compound, symmetry, measured, theory, average volume per atom [Å^3/atom]
Ge₄Te₅, P-3m1, -, r2SCAN+D4, 27.4
Lu2UTiO8, I-4, -, HSE06, 11.9
Ba₃AgTeO₆F, P2₁/m, -, r²SCAN, 16.6
LiGdHg14Be4Se20, P1, -, r2SCAN+rVV10, 25.9
TiAgGe₂, P-1, -, r²SCAN, 16.4
BaSrAlTaO₆, F-43m, -, HSE06, 12.2
Mo₃Co₂AsN, Fd-3m, -, r²SCAN, 12.1
Na₂BeO₂ (sodium beryllate), Ibam, Na2BeO2 (P21): volume 11.89 Å³/atom (diffraction), r²SCAN, 10.1